First-principles data

SrPd2As2 (space group I4/mmm), (100) surface, 4.4 Å film by PBE => vacuum work function 3.87 eV
3R-calcium disilicide(10$\bar{1}$1), 12.9 Å film by PBEsol => vacuum work function 3.93 eV
AuLi$_{2}$Mg$_{3}$(10$\bar{1}$0) (space group P$\bar{3}$m1), 4.0 Å film by PBEsol => vacuum work function 2.80 eV
Mn$_{2}$SbBi(11$\bar{2}$0) (space group P$\bar{6}$m2), 4.2 Å film by PW91 => vacuum work function 4.23 eV
rock-salt InN (space group Fm-3m), (001) surface, 9.3 Å film by revPBE (remark: doubtful) => vacuum work function 4.05 eV
IrZr$_{2}$(101) (space group I4/mcm), 4.3 Å film by PBEsol => vacuum work function 3.68 eV
molybdenum monocarbide, (11$\bar{2}$0)-oriented film, about 7 Å thick, with Ge for the outermost C by PBE => vacuum work function 4.64 eV
YLaTe$_{6}$ (space group Amm2), nanosheet, 2 layers by PBE+D3(BJ) => vacuum work function 4.86 eV
manganese monoboride, (001)-oriented film, about 8 Å thick, with Cr for the outermost Mn by PBE => vacuum work function 4.49 eV
IrHfSi$_{2}$(100) (space group Pmn2$_{1}$), 4.0 Å film by PBE => vacuum work function 4.48 eV
titanium monosilicide(100) (space group Cmmm), 10.9 Å film by LDA => vacuum work function 3.78 eV
tantalum(IV) selenide (space group P6$_{3}$/mmc), nanosheet, 4 layers by LDA => vacuum work function 5.51 eV [lab value: TaSe2 (P63/mmc): work function 5.5 eV (film, 4 layers, in-situ ultraviolet photoemission)]